{"compound": "Ti3Nb2Zn", "space_group": "Cmmm", "method": "PBEsol", "formation energy [eV/atom]": -0.04}
{"compound": "Bi2 Cs2 Ga2 O1", "space_group": "C2/m", "method": "r2SCAN+rVV10", "mean electron effective mass [m_e]": 0.21}
{"compound": "Sr2Sb2O2S3", "space_group": "C2/m", "system": "+2.4% biaxial strain in the (001) plane, other dimensions held", "lab value": "unstrained Sr2Sb2O2S3 (P21/c): band gap 2.44 eV (powder, diffuse reflectance)", "method": "HSE06", "computed smallest direct gap [eV]": 1.711}
{"compound": "Cu3 Sr1 Zn2", "space_group": "P6/mmm", "method": "SevenNet-0 (machine-learned potential)", "formation energy [eV/atom]": -0.14}
{"compound": "Cr5 Pb1", "space_group": "Cmmm", "system": "lattice parameters set to V5Pb values", "method": "PBEsol", "remark": "doubtful", "density of states within about 0.2 eV of the Fermi level [states/eV per atom]": 0.921, "spin polarisation near the Fermi level [%]": -48.57, "largest spin moment on one atom [μB]": 2.029}
{"compound": "YCuMnGe2", "space_group": "I-4m2", "method": "MACE-MPA-0 (machine-learned potential)", "lowest optical phonon at the zone centre (negative if imaginary) [cm⁻¹]": 95.63}
{"compound": "As1 O6 Sn1 V1", "space_group": "P312", "method": "TASK", "remark": "not the ground state", "net magnetic moment [μB/atom]": 0.22}
{"compound": "Ba2 La4 O9 Sr1", "space_group": "R3", "method": "MACE-MPA-0 (machine-learned potential)", "volume [Å³/atom]": 19.6}
{"compound": "Hf2Ti2Al3", "space_group": "P6/mmm", "method": "BLYP", "density of states within about 0.2 eV of the Fermi level [states/eV per atom]": 0.580}
{"compound": "In1 Te1 Zn5", "space_group": "P4/mmm", "method": "r2SCAN+rVV10", "computed band gap [eV]": 0.00}
{"compound": "Sn2GeSi5", "space_group": "P3m1", "method": "OFR2", "formation energy [eV/atom]": 0.14}
{"compound": "LaAlSi", "space_group": "I41md", "method": "r²SCAN", "formation energy [eV/atom]": -0.75}
{"compound": "Se3 Sn5 Te2", "space_group": "C2/m", "method": "PET-OMAD-S (machine-learned potential)", "remark": "without LO-TO splitting", "highest zone-center phonon frequency [cm-1]": 127}
{"compound": "Cs6 S1 Se1 Te2", "space_group": "P3", "method": "DD-PBE0", "computed smallest direct gap [eV]": 3.614}
{"compound": "SnPt2S4Se2", "space_group": "P3m1", "method": "HSE06+D3(BJ)", "lowest optical phonon at the zone centre (negative if imaginary) [cm⁻¹]": 31.55}
{"compound": "SiGeC2", "space_group": "Ama2", "method": "AM05", "density of states within about 0.4 eV of the Fermi level [states/eV per atom]": 0.293}
{"compound": "As3 S6 Sc1", "space_group": "R3m", "system": "lattice parameters set to ScAs3Se6 values", "method": "HSE06+D3(BJ)", "computed smallest direct gap [eV]": 1.571}
{"compound": "NbWGe2Si2", "space_group": "C2/m", "method": "PET-MAD-S 1.6 (machine-learned potential)", "lowest optical phonon at the zone centre (negative if imaginary) [cm⁻¹]": 152.5}
{"compound": "Mo1 Ta4", "space_group": "R-3m", "method": "PBEsol", "density of states within about 0.2 eV of the Fermi level [states/eV per atom]": 1.061, "shear modulus (Hill average) [GPa]": 75.60, "Young's modulus (Hill average) [GPa]": 203.6, "elastic constant C11 [GPa]": 314.8, "elastic constant C12 [GPa]": 181.1, "elastic constant C13 [GPa]": 164.9}
{"compound": "Al4 As4 In1 P1", "space_group": "R3m", "method": "MS2", "volume [Å³/atom]": 23.4}
{"compound": "Al2 Ru1 Y1", "space_group": "Cmcm", "method": "optB86b-vdW", "density of states within about 0.2 eV of the Fermi level [states/eV per atom]": 0.708}
{"compound": "Ba3MoO6", "space_group": "C2/m", "system": "+2% biaxial strain in the (010) plane", "method": "r²SCAN", "longest distance from Ba to its first shell of neighbours [Å]": 2.825, "strain normal to the (010) plane [%]": -1.890}
{"compound": "Ag1 Cd1 Li1 O2", "space_group": "C2/m", "system": "lattice parameters set to NaLiCdO2 values", "method": "HISS", "computed band gap [eV]": 2.00}
{"compound": "Co2 Ga3", "space_group": "P-3m1", "method": "r²SCAN", "formation energy [eV/atom]": -0.17}
{"compound": "germanium disulfide (GeS2)", "space_group": "Ibam", "method": "rVV10", "remark": "without LO-TO splitting", "highest zone-center phonon frequency [cm-1]": 420}
{"compound": "Hg1 Se1 Te3 Zn3", "space_group": "Pmm2", "system": "sheared by +3.38% between the [100] and [010] axes", "method": "Stillinger-Weber (force field)", "energy relative to the unstrained cell [meV/atom]": 1.676, "shear stress [GPa]": 0.567}
{"compound": "Cd1 H5 K1 Na2", "space_group": "Immm", "method": "r2SCAN+D4", "mean electron effective mass [m_e]": 0.39}
{"compound": "B1 F5 Li1 Na1", "space_group": "C2/c", "method": "vdW-DF-cx", "volume [Å³/atom]": 11.8}
{"compound": "Al2 C2 V3 W1", "space_group": "P3m1", "method": "PBEsol", "remark": "without LO-TO splitting", "highest zone-center phonon frequency [cm-1]": 710}
{"compound": "YbNi2Si2", "space_group": "I4/mmm", "method": "r2SCAN+SOC", "computed band gap [eV]": 0.00}
{"compound": "magnesium sesquicarbide (Mg2C3)", "space_group": "C2/m", "system": "under biaxial strain of +3% in the (100) plane", "method": "HSE06", "lowest optical phonon at the zone centre (negative if imaginary) [cm⁻¹]": 204.9}
{"compound": "Al1 S4 W1", "space_group": "Cmmm", "method": "optB88-vdW", "formation energy [eV/atom]": -0.77}